Calculated properties

tetragonal LaLi4Ge2 in P42/mnm was studied in DFT (r2SCAN), where its volume per atom equals 19.5 Å^3/atom.

Experiment gives Ag3AsS4 (Pmn21) a volume of 22.33 Å³/atom (diffraction). orthorhombic silver thioarsenate in Pmn21 was studied in r2SCAN+rVV10, where its volume per atom equals 21.8 Å^3/atom.

Experimentally, SrB2S4 (P21/c) has a volume of 18.67 Å³/atom (diffraction). Within DFT (r2SCAN), monoclinic SrB2S4 in P21/c is found to have a volume per atom of 19.0 Å^3/atom.

Measurements on Li2TiF6 (P42/mnm) find a volume of 10.64 Å³/atom (diffraction). Within r2SCAN0, trirutile-type lithium hexafluorotitanate is found to have a volume per atom of 10.3 Å^3/atom.

Ag2SnTe2Se in Cc was studied in DFT (r2SCAN), where its volume per atom equals 31.4 Å^3/atom.

Within r2SCAN+rVV10, rhombohedral ScY3O6 in R-3 is found to have a volume per atom of 14.0 Å^3/atom.

In the lab, Li4RhH4 (I4/m) shows a volume of 9.18 Å³/atom (diffraction). Li4RhH4 in I4/m was studied in DFT (r2SCAN), where its volume per atom equals 8.8 Å^3/atom.

Within DFT (r2SCAN), cubic Bi12YO20 in I23 is found to have a volume per atom of 16.1 Å^3/atom.